Formula; Symmetry; System; Functional; Volume [Å3/atom]; lab value
rhombohedral Mg2SeTe; R3m; -; PET-OMAD-S (machine-learned potential); 29.6; -
orthorhombic Pb3CdSn2Te6; Amm2; -; MACE-MPA-0 (machine-learned potential); 33.6; -
orthorhombic V5Co; Cmmm; -; LDA; 12.0; -
tetragonal InAlP2; P-4m2; (001) biaxial strain, ε = +3%; AM05; 23.4; -
rhombohedral Ba3Ca3Bi2SbH3; R32; -; HSE06; 29.2; -
NbZr2C; Cmcm; +3% biaxial strain in the (010) plane; HSE06; 17.2; -
rhombohedral MgHg4Se2Te3; R3m; -; GAM; 36.0; -
ZnPSeS2; P-1; -; HSE06+D3; 21.2; -
orthorhombic CuBiS2; Pnma; -; PBEsol; 21.2; volume = 21.81 Å³/atom (diffraction)
Sb2Se3S; Cm; -; HSE06+D3(BJ); 25.4; -
rhombohedral Zn2Ga3InO8; R-3m; -; r2SCAN; 10.9; -
Br; Fmmm; at 2 GPa; rVV10; 29.6; Br (Cmce) at ambient pressure: volume = 33.99 Å³/atom (250 K, diffraction)